Computed values

According to r2SCAN+rVV10, KTaCl6 in P4/n has a heat of formation of -1.85 eV/atom. According to r²SCAN, spinel NiRh2S4 has a density of 5.78 g/cm³, an atomisation energy per atom of 4.50 eV/atom and an electronic DOS g(EF) of 0.546 per eV per atom. According to r²SCAN, KGaO2 in P212121 has a density of 3.90 g/cm³, an energy above the lowest-energy combination of other phases of -140 meV/atom and an atomisation energy per atom of 4.39 eV/atom. Experimentally, KGaO2 (Pbca) has a density of 3.78 g/cm³. At the r²SCAN level, tetragonal Sr2LaTaO6 in I4/m shows a density of 6.45 g/cm³, an energy above the lowest-energy combination of other phases of 48 meV/atom and an atomisation energy per atom of 6.58 eV/atom. At the PBE0 level, orthorhombic CaBeH4 in Cmcm shows an atomic volume of 10.6 A^3/atom. According to r²SCAN, ErAs in Fm-3m has an atomic volume of 23.7 A^3/atom. As measured, it has a volume of 23.54 Å³/atom (diffraction). According to r²SCAN, Cu2S in P-1 has a heat of formation of -0.18 eV/atom. When Cu2S (phase not stated) is measured, the formation enthalpy is -79.5 kJ/mol. According to PBE, antiperovskite Sc3AlC in Pm-3m has a density of 3.15 g/cm³, an atomisation energy per atom of 5.33 eV/atom and an electronic DOS g(EF) of 0.12 per eV per atom.